Computed values

Mo2TiTe6 in C2/m, no. 12 by rev-vdW-DF2 → mean atomic volume 26.1 Å³/atom
IrCo4Ni3 in P3m1 by r2SCAN meta-GGA → speed of sound (shear waves, polycrystal) 3.116 km/s, Debye temperature (elastic) 460.9 K
PdCo2Sn2 in Pmma, no. 51 by r2SCAN meta-GGA → total magnetic moment per atom 0.23 μB per atom
AuCu2Li in I-4m2, no. 119, biaxially strained by +0.8% in the (110) plane by HSE06 hybrid DFT → electronic DOS in a window of about ±0.2 eV centered on the Fermi energy 0.218 states/eV per atom, mean carrier speed at the Fermi energy 11.95 10⁵ m/s
K3GaF6 in I4/m, no. 87, lattice parameters set to K3AlF6 values by r²SCAN0 → theoretical E_g^dir 9.898 eV
In3Ga4N4As3 in R3m by r2SCAN meta-GGA → electronic DOS in a window of about ±0.4 eV centered on the Fermi energy 0.091 states/eV per atom
Sc2Ag2Cu2InGa in P-4m2, no. 115 by HSE06 hybrid DFT → formation energy from the elements -0.34 eV per atom
MgZnO2 in R-3m, no. 166 by LDA+U → theoretical E_g^dir 3.468 eV; vs experimental value: MgZnO2 (alloy, P63mc): band gap = 4.5 eV (film)
Rb2NaCrI6 in P-3m1, no. 164 by r²SCAN0 → highest spin moment of any atom 3.339 μ_B
K2NiF4-type K2MnF4 by DFT (PBEsol) → C44 17.36 GPa, highest spin moment of any atom 4.442 μ_B, Hill-averaged Poisson ratio 0.313, isotropic aggregate V_P 4.979 km/s, speed of sound (shear waves, polycrystal) 2.595 km/s, Debye temperature (elastic) 340.1 K; vs experimental value: ordered moment = 4.54 μB (K2NiF4 type, single crystal, for Mn, 4.2 K, neutron scattering)
C6H2F2N2O in P212121, no. 19 by DFT-LDA → average electron effective mass 4.13 mₑ
IrPtNiSi3 in Pmm2, no. 25 by optB88-vdW (remark: doubtful: it includes the strain energy of another functional's geometry) → formation energy from the elements -0.27 eV per atom